First-principles data

Calculations on Zr2Pt2GaSb in No. 122 with DFT (r2SCAN) yield a formation energy of -1.14 eV/atom.
Calculations on Ta4Pd3Te16 in No. 12 with hybrid DFT (HSE06) yield a calculated band gap with spin-orbit coupling of 0.00 eV. As measured, it has a band gap of 0 eV (metallic, no gap).
Calculations on Ba2GeSe2S2 in No. 11 with r2SCAN+rVV10 shifted to the HSE06 gap yield an onset of direct absorption at 1 per μm of 3.13 eV, a calculated onset above band gap of 0.25 eV, an onset of direct absorption at 10 per μm of 3.75 eV, a direct absorption at 589 nm of 0.00 per μm and an efficiency of an ideal solar cell 0.5 μm thick by direct absorption of 4.2 %.
With DFT (r2SCAN), we obtain for Rh2IrS6 in C2/m a resistivity times mean free path along worst axis of 75.6 ×10⁻¹⁶ Ω m².